When BaGd2ZnO5 (space group Pnma) is calculated with HSE06, the volume is 14.3 Å³ per atom. Experiment gives it a volume of 14.36 Å³/atom (diffraction).
We ran HSE06+D3 on Hf₃Ge₂ (space group P4/mbm) and found that its volume is 18.1 Å³ per atom.
We ran RPBE on wolframite InTaO4 (space group P2/c) and found that its volume is 12.8 Å³ per atom. As measured, it has a volume of 11.98 Å³/atom (diffraction).
When NdN (space group Fm3̄m) is calculated with r2SCAN+rVV10, the volume is 17.0 Å³ per atom. Measurements on it find a volume of 16.58 Å³/atom (diffraction).
When orthorhombic CrB is calculated with BEEF-vdW, the volume is 8.4 Å³ per atom. As measured, it has a volume of 8.55 Å³/atom (diffraction).
When antifluorite Mg2Ge (space group Fm-3m) is calculated with BLYP, the volume is 22.6 Å³ per atom.
When CdEuGeS₄ (space group Ama2) is calculated with optB86b-vdW, the volume is 23.3 Å³ per atom.
We ran HSE06+D3 on H3PO4 (space group P21/c) and found that its volume is 9.8 Å³ per atom. Experimentally, it has a volume of 9.25 Å³/atom (295 K, diffraction).
We ran HSE06 on Gd2CuO4 (space group I4/mmm) and found that its volume is 12.8 Å³ per atom. Experiment gives it a volume of 12.85 Å³/atom (diffraction).
When ilmenite TiNiO₃ (space group R3̄) is calculated with vdW-DF2, the volume is 10.8 Å³ per atom. In experiments on it, the volume is 10.11 Å³/atom (diffraction).
When Bi4GeTe7 (space group P-3m1) is calculated with rVV10, the volume is 35.0 Å³ per atom.
When C14 ZrAl2 (space group P63/mmc) is calculated with r2SCAN+D4, the volume is 17.4 Å³ per atom.